DFT results

With M08-SO, we obtain for gallium(III) sulfide in R-3m (at 3 GPa) a theoretical E_g (direct) of 3.676 eV. In the lab, Ga2S3 (monoclinic, Cc) at ambient pressure shows a band gap of 3.05 eV (single crystal, 300 K, thermoreflectance).
Calculations on NaNbWO6 in P-421m (-1% biaxial strain in the (001) plane) with r2SCAN yield a theoretical E_g (direct) of 2.846 eV.
Calculations on BaSr3Zr4O12 in P-42m with rMGGAC yield a theoretical E_g (direct) of 4.306 eV.
With HSE06+D3(BJ), we obtain for ScBiSb2S3Te3 in Pm a theoretical E_g (direct) of 1.164 eV and a median energy of optical transitions of 3.000 eV.
Calculations on C5H8NO3PS in P21/c with r2SCAN+D3(BJ) yield a theoretical E_g (direct) of 2.704 eV.
With HSE06, we obtain for ordered In0.25Ga0.75P in P-4m2 a theoretical E_g (direct) of 2.239 eV.
With PBEsol, we obtain for Al2Ti2O7 in C2/c a theoretical E_g (direct) of 3.756 eV.
With HSE06+D3, we obtain for C2H6ISb in Pbca a theoretical E_g (direct) of 3.448 eV.
With HSE06+D3, we obtain for molybdenum diselenide in P-6m2 a theoretical E_g (direct) of 1.984 eV and a hole effective mass (harmonic mean over directions) of 1.016 m0. As measured, MoSe2 (P63/mmc) has a smallest direct gap of 1.54 eV (spectroscopic ellipsometry). As measured, MoSe2 (phase not stated) has a hole mass of 0.75 m_e (monolayer, spin-resolved, heavier of two spin-split valence bands).
Calculations on Sn2SeTe in Cm (+0.5% uniaxial strain along [100]) with HSE06 yield a theoretical E_g (direct) of 1.073 eV.
With HSE06, we obtain for Ba4YSbO8 in Cmmm a theoretical E_g (direct) of 4.943 eV.
Calculations on chloroform in P63 (at 3 GPa) with HSE06+D3 yield a theoretical E_g (direct) of 6.683 eV and a hole effective mass (harmonic mean over directions) of 2.897 m0.
Calculations on Ga2AlAs3 in Cmc21 with PBEsol yield a theoretical E_g (direct) of 0.808 eV.
With HSE06, we obtain for Li3SeH in Pm-3m a theoretical E_g (direct) of 5.094 eV.
With PBEsol+D3, we obtain for C6H5I2N in P212121 (-1% biaxial strain in the (010) plane) a theoretical E_g (direct) of 2.857 eV.
Calculations on Tl2CdGeS4 in I-42m with HSEsol yield a theoretical E_g (direct) of 1.476 eV and a hole effective mass (harmonic mean over directions) of 0.707 m0.